DFT results

1. ZrCoGe (P4/nmm, No. 129), (100) facet, 7.6 Å thick film: MS0 (remark: doubtful: it includes the strain energy of another functional's geometry) surface energy 2.2 J/m2
2. dittmarite-type KH₂MnPO₅, (100) facet, 5.7 Å thick film: DFT-PBEsol (remark: not the ground state) ionization energy 4.1 eV
3. GaAl₂N₂P (P3m1, No. 156), substitutional Mg on the Al site (site 3 of 4), 1/16 substitution: r2SCAN+SOC substitution energy -0.2 eV
4. CrNbCN (P4/mmm, No. 123), neutral C vacancy, 32 atoms/cell: DFT-PBEsol density of states within about 0.4 eV of the Fermi level 0.464 states/eV per atom, net spin moment of the cell 0.000 μB, largest spin moment on one atom 2.133 μB
5. ZrSe₂I₂, 2D sheet: hybrid DFT (HSE06) lattice constant a 7.383 Å, lattice constant b 12.79 Å, height between the outermost atoms 4.264 Å
6. TiZrCN (R3m, No. 160), neutral C vacancy, 28-atom host supercell, chemical potentials taken from the elemental phases: DFT-PBEsol defect formation energy 1.0 eV
7. chalcopyrite AgAlTe₂, substitutional Bi on the Te site, 1/16 substitution: optB86b-vdW net spin moment of the cell 0.995 μB, largest spin moment on one atom 0.332 μB
8. Hf₃Zr₂S₈Te₂ (P3̄m1, No. 164): optB88-vdW density of states within about 0.4 eV of the Fermi level 0.251 states/eV per atom
9. monoclinic Sc₂O₃, substitutional vanadium on the Sc site (site 3 of 3), 1/12 substitution: DFT (r2SCAN) substitution energy 3.0 eV
10. YZnAsO (R3̄m, No. 166), (112̄0) facet, 5.9 Å thick film: SOGGA electron affinity 3.1 eV
11. monoclinic Cu₂SiS₃ (Cc, No. 9), substitutional vanadium on the Si site, 12.5% V doping: DFT (r2SCAN) (remark: doubtful) computed widest gap near the Fermi level 0.751 eV; vs lab value: undoped Cu2SiS3 (Cc): band gap 2.56 eV (powder)
12. Ca2Ag4SnGe3 (Amm2): PET-OMat-S (machine-learned potential) volume 22 Å³/atom